Calculated properties

Measurements on BaSnO3 (Pm-3m) find a density of 7.24 g/cm³ (cubic, 298 K) and a = 4.116 Å (cubic perovskite). Calculations on cubic BaSnO3 [Pm-3m] with GGA-PBEsol yield a mass per unit volume of 7.154 g cm⁻³, a mean nearest-neighbor separation of 2.237 Å, a lattice parameter along the a axis of 4.132 Å and an average distance from the Sn site to its 6 nearest neighbors of 2.066 Å.
With revPBE+D3(BJ), we obtain for LaGa2 [P6/mmm] (+1% biaxial strain in the (0001) plane) an average DOS within approximately ±0.2 eV of the Fermi level of 0.497 states/eV per atom, a mean Fermi speed of 5.199 10⁵ m/s, a strain energy of 2.564 meV atom⁻¹ and a direction-averaged in-plane stress σip (positive for tension) of 1.711 GPa.
With MACE-MPA-0+D3(BJ) (machine-learned potential), we obtain for CdSnZn2O4 [Imm2] a formation energy per atom of -1.18 eV atom⁻¹.
When O3SnSr (Pnma) is measured, the volume is 13.07 Å³/atom (diffraction). With GGA-PBEsol, we obtain for O₃SnSr [#194] an atomic volume of 15.0 Å³ per atom.
With MACE-MPA-0 (machine-learned potential), we obtain for Bi₃SbY₄ [#221] (shear strain of +1.5% between the [110] and [001] directions) (remark: without LO-TO splitting) an ω_max(Γ) of 149 cm^-1.
Measurements on Sb2Se3 (Pnma) find a volume of 27.09 Å³/atom (diffraction). With PET-OMAD-S (machine-learned potential), we obtain for Sb₂Se₃ [#169] an atomic volume of 30.1 Å³ per atom.
Calculations on Ge₂Ir₃Mo₃Si [#174] with LDA yield an atomic volume of 14.5 Å³ per atom.
Calculations on Y3Sc2InN6 [P3m1] with GGA-PBEsol yield an elastic constant C33 of 354.9 GPa, an elastic constant C44 of 107.9 GPa, a Poisson's ratio (Voigt–Reuss–Hill average) of 0.236, a longitudinal sound velocity vl (polycrystalline) of 7.567 km s⁻¹, a shear sound speed (polycrystalline) of 4.450 km s⁻¹ and a Debye temperature from elastic constants of 625.4 K.
Calculations on double perovskite La₂LiO₆Ru (biaxially strained by +0.75% in the (100) plane) with GGA-PBE (remark: not the ground state) yield a magnetic moment per atom of 0.30 μB per atom.
With GGA-PBE, we obtain for GeSi₅W₃ [#44] (biaxially strained by -0.8% in the (001) plane) a strain energy of 2.899 meV atom⁻¹ and a direction-averaged in-plane stress σip (positive for tension) of -4.020 GPa.
Calculations on MoNbNi₆ [#187] with MACE-MPA-0 (machine-learned potential) yield a compression modulus of 217 GPa.
With PET-OMAD-S (machine-learned potential), we obtain for H₄Pt [#109] ((001) biaxial strain, ε∥ = +2%, ε⊥ = 0) a lowest optical phonon frequency at Γ (imaginary shown as negative) of -86.31 cm^-1.